First-principles data

formula & space group & functional & remark & formation energy from the elements [eV per atom] & lab value \\
\hline
rhombohedral rhenium(III) chloride & No. 166 & r2SCAN meta-GGA & - & -0.88 & formation enthalpy = -264 kJ/mol, or -0.684 eV/atom (298 K) \\
orthorhombic ZnSiN2 & Pna21 & BLYP & - & -0.68 & - \\
L12 In3Tm & - & rVV10 & - & -0.33 & - \\
tetragonal Mn2BaSb2 & No. 139 & r²SCAN+rVV10, corrected for spin-orbit coupling & - & -0.74 & - \\
A15 V3Ge & Pm-3n & optB88-vdW & - & -0.31 & formation enthalpy = -141.2 kJ/mol (cubic, 298 K) \\
tetragonal Ti2Na2Sb2O & No. 139 & PBE+D3 & - & -1.11 & - \\
orthorhombic EuLiPSe4 & No. 40 & r2SCAN meta-GGA & - & -1.05 & - \\
hexagonal Mo3Ni2O8 & No. 186 & revPBE+D3 & D3 may have made this false & -1.41 & - \\
monoclinic CuO & C2/c & optB88-vdW & - & -0.76 & formation enthalpy = -157 kJ/mol (298 K) \\
C15 Ir2Lu & - & r2SCAN meta-GGA & - & -0.87 & - \\
rhombohedral dipotassium magnesium dicarbonate & No. 166 & revTPSS & - & -1.89 & - \\
ZnWO4 & P2/c & BEEF-vdW, with its ensemble's spread & - & -1.94 & formation enthalpy = -293 kcal/mol (298 K) \\
orthorhombic ZnSb & Pbca & PBE0 & - & -0.11 & formation enthalpy = -14 kJ/mol (orthorhombic Pbca) \\
Rb2AgVS4 & Fddd & revPBE+D3 & - & -0.92 & - \\
zero-dimensional perovskite tetracesium lead hexabromide & - & DFT (PBEsol) & - & -1.58 & - \\
orthorhombic Th2Cu3K3S7 & No. 63 & rVV10 & - & -1.39 & - \\
orthorhombic Au2V & No. 63 & revTPSS & - & -0.05 & - \\
C15 V2Zr & No. 227 & BLYP & - & 0.03 & - \\
orthorhombic perovskite terbium scandate & - & revPBE+D3 & - & -3.55 & - \\
zinc-blende cadmium(II) sulfide & No. 216 & vdW-DF3-opt2 & - & -0.65 & formation enthalpy = -148 kJ/mol, or -0.765 eV per atom (give or take 0.022, at 298 K, by oxide melt solution calorimetry) \\
monoclinic In2BaO4 & No. 14 & r2SCAN meta-GGA & - & -2.15 & - \\
orthorhombic Ga2Ru & No. 70 & PBE+D3 & - & -0.45 & formation enthalpy = -123 kJ/mol (powder, high-temperature direct synthesis calorimetry) \\
orthorhombic Y-211 & No. 62 & r²SCAN+D3 & - & -3.03 & formation enthalpy = -2660 kJ/mol (orthorhombic Pnma, 298 K, dissolution calorimetry) \\
monoclinic EuKGeS4 & No. 4 & vdW-DF-cx & - & -1.19 & - \\